DFT results

magnesium orthosilicate (space group Fd-3m) by LDA → computed band gap 4.9 eV [experiment: Mg2SiO4 (forsterite, Pnma): band gap = 8.7 eV (300 K, normal-incidence specular reflectance)]
C2 Ge1 Si3 (space group Pmm2), +0.8% (010) biaxial strain by PET-OMat-S (machine-learned potential) → volume 14 Å³/atom
In1 Nb1 O6 Sn2 (space group P4/mmm) by SevenNet-0 (machine-learned potential) → lowest optical phonon at the zone centre (negative if imaginary) -270.1 cm⁻¹
Ca1 P2 Zn2 (space group P-3m1), +1.5% (11-20) biaxial strain by PBE+D3 → computed smallest direct gap 1.035 eV
Ge1 O8 Si3 (space group P3), -1.5% (0001) biaxial strain by r2SCAN → lattice constant a 4.989 Å, lattice constant c 8.758 Å, density 2.505 g/cm³, mean distance to the nearest neighbour 1.618 Å, shortest distance from O to its first shell of neighbours 1.602 Å, longest distance from O to its first shell of neighbours 1.732 Å
Ge3Si13 (space group Pm), +0.75% biaxial strain in the (001) plane by PBE → hole mass (harmonic mean over directions) 0.195 m_e, energy relative to the unstrained cell 1.388 meV/atom, mean in-plane stress, positive in tension 1.435 GPa
barium indate (space group Ima2), [100] axis strained uniaxially by -1.5% by PBEsol → lattice constant a 16.36 Å, lattice constant b 6.179 Å, lattice constant c 5.987 Å, density 6.413 g/cm³, mean distance to the nearest neighbour 2.209 Å, shortest distance from O to its first shell of neighbours 2.034 Å [experiment: Ba2In2O5 (Ima2): a = 16.754, b = 6.105, c = 5.973 Å (diffraction, on the paper's own axes)]
Mo1 O12 W3 (space group I4mm), [110] axis strained uniaxially by -1% by LDA (remark: doubtful) → electron effective mass 0.22 m_e